Formula	Symmetry	Case	experiment	Functional	Volume [Å³ per atom]
cubic carbon	Fd-3m	+2.4% uniaxial strain along [111]	unstrained C (Fd-3m): volume = 5.67 Å³/atom (diffraction)	MS0	5.7